Calculated properties

1. cubic ordered Nb0.5Ta0.5Co2 (space group F-43m): DFT (PBEsol) E_f -0.23 eV/atom
2. rhombohedral ordered In0.5Ga0.5N (space group R3m): MACE-MPA-0 (machine-learned potential) E_f -0.17 eV/atom
3. rhombohedral HfTa2WC4 (hafnium tantalum tungsten carbide) (space group R3m): r²SCAN+rVV10 (remark: doubtful: it includes the strain energy of another functional's geometry) E_f -0.64 eV/atom
4. TiSi7C8 (space group P3m1): PET-MAD-S 1.6 (machine-learned potential) E_f -0.31 eV/atom
5. Al4O5 (space group Cmcm): DFT (PBEsol) E_f -2.65 eV/atom
6. stannite Cu2ZnSiTe4 (space group I-42m): PET-OMAD-S (machine-learned potential) E_f -0.13 eV/atom
7. monoclinic TaNb2C3 (tantalum niobium carbide) (space group C2/m), C2/m atomic arrangement: PET-OMat-S (machine-learned potential) E_f -0.57 eV/atom
8. K2PbSnCl6 (space group P4/mmm): DFT (PBE) E_f -1.43 eV/atom
9. orthorhombic Mg2Sn3O5 (magnesium tin oxide) (space group Imm2): DFT (r2SCAN) (remark: doubtful: it includes the strain energy of another functional's geometry) E_f -1.85 eV/atom
10. orthorhombic ordered In0.25Ga0.75As (space group Amm2): DFT (PBEsol) E_f -0.26 eV/atom
11. hexagonal ordered Al0.5Ga0.5N (space group P-6m2): PET-MAD-S 1.6 (machine-learned potential) (remark: doubtful: it includes the strain energy of another functional's geometry) E_f -0.64 eV/atom
12. MgCdTe2 (space group I-42d): DFT (PBEsol) E_f -0.60 eV/atom
13. tetragonal ScMn5Sn2C2 (scandium manganese tin carbide) (space group I4/mmm): MACE-MPA-0 (machine-learned potential) E_f -0.19 eV/atom
14. CsAgF2 (space group R-3m): SevenNet-0 (machine-learned potential) E_f -1.74 eV/atom
15. trigonal ordered Mg0.5Cd0.5O (space group P3m1): AM05 E_f -1.75 eV/atom
16. trigonal In2GaSbAs2 (space group P3m1): MACE-MPA-0 (machine-learned potential) E_f -0.18 eV/atom
17. monoclinic Ga2Al3Sb2As3 (space group Cm): MACE-MPA-0+D3(BJ) (machine-learned potential) E_f -0.25 eV/atom
18. NbGeO4 (space group P2/c): MACE-MPA-0 (machine-learned potential) E_f -2.15 eV/atom
19. hexagonal LaZn3Si2 (lanthanum zinc silicide) (space group P6/mmm): PET-OMAD-S (machine-learned potential) E_f -0.21 eV/atom
20. Mg3Cd2ZnSe6 (space group P1), P1 order with 60% unlike pairs: DFT-LDA (remark: doubtful: it includes the strain energy of another functional's geometry) E_f -0.90 eV/atom
21. orthorhombic zirconium disulphide (ZrS2) (space group Pca21): DFT (PBEsol) E_f -1.53 eV/atom [lab value: ZrS2 (hexagonal, P-3m1): formation enthalpy = -577.4 kJ/mol (298 K)]
22. pyrochlore lutetium stannate: DFT (PBE) (remark: doubtful: it includes the strain energy of another functional's geometry) E_f -2.39 eV/atom
23. rhombohedral titanium monoaluminide (TiAl) (space group R-3m): DFT (PBE) E_f -0.20 eV/atom [lab value: TiAl (P4/mmm): formation enthalpy = -73 kJ/mol]
24. orthorhombic InGaAsP (space group Pmm2): DFT (PBE) (remark: doubtful: it includes the strain energy of another functional's geometry) E_f -0.28 eV/atom